CaMg$_{2}$CuAu$_{4}$ in R$\bar{3}$m, rhombohedral; r2SCAN; field gradient Vzz (Ca) -0.44 ×10²¹ V/m²; field gradient's asymmetry (Ca) 0.00; quadrupole coupling size (Ca) 0.437 MHz; highest NQR line (Ca) 0.094 MHz; field gradient Vzz (Mg) 1.46 ×10²¹ V/m²; field gradient's asymmetry (Mg) 0.00
Na2CeCdO4 in P2/m; r²SCAN shifted to the HSE06 gap; onset of direct absorption at 1 per μm 3.96 eV; calculated onset above band gap 0.09 eV; onset of direct absorption at 10 per μm 4.24 eV; direct absorption at 589 nm 0.00 per μm; efficiency of an ideal solar cell 0.5 μm thick by direct absorption 0.1 %
Na$_{2}$ScF$_{5}$ in Cmcm, orthorhombic; r²SCAN + SOC; valence spin splitting 0.00 meV; valence spin splitting coefficient α 0.00 eV Å; conduction spin splitting 0.00 meV; conduction spin splitting coefficient α 0.00 eV Å
LiPbPaS4 in Imma; r²SCAN+rVV10; distance to the next valence band 0.02 eV
PdBr2 in C2/c; r²SCAN+rVV10; gap slope with pressure -84.1 meV/GPa; calculated gap slope with log volume 1.28 eV; calculated least direct gap slope with log volume 0.82 eV; hydrostatic bulk modulus 15.2 GPa
La$_{3}$Ag$_{2}$Ga$_{9}$ in Immm, orthorhombic; r2SCAN; volume 20.6 Å³ per atom
Pt$_{3}$AuB in C2/m, monoclinic; r2SCAN; elastic constant (C46) -2.4 GPa
sarcopside-type magnesium phosphate; r2SCAN; bulk modulus 93 GPa; vs experiment: bulk modulus = 81.6 GPa (chopinite (Mg-sarcopside), Mg3(PO4)2-II, powder, 300 K, synchrotron energy-dispersive XRD)
MgIr2 in P63/mmc; r2SCAN; nearest neighbours (Ir–Ir) 2.50 Å; nearest neighbours (Mg–Ir) 2.99 Å
Cs$_{3}$RbAu$_{2}$As$_{2}$ in Pm, monoclinic; r²SCAN+rVV10 shifted to the HSE06 gap; refractive index at 589 nm (at 29° from a) 2.58; refractive index at 589 nm (at 48° from c) 3.55; refractive index at 589 nm (along b) 3.74
NiGe2P3 in Imm2; r2SCAN; resistivity times mean free path along worst axis 39.7 ×10⁻¹⁶ Ω m²
ScMg2Ni in I4/mmm; r2SCAN; resistivity times mean free path along worst axis 13.9 ×10⁻¹⁶ Ω m²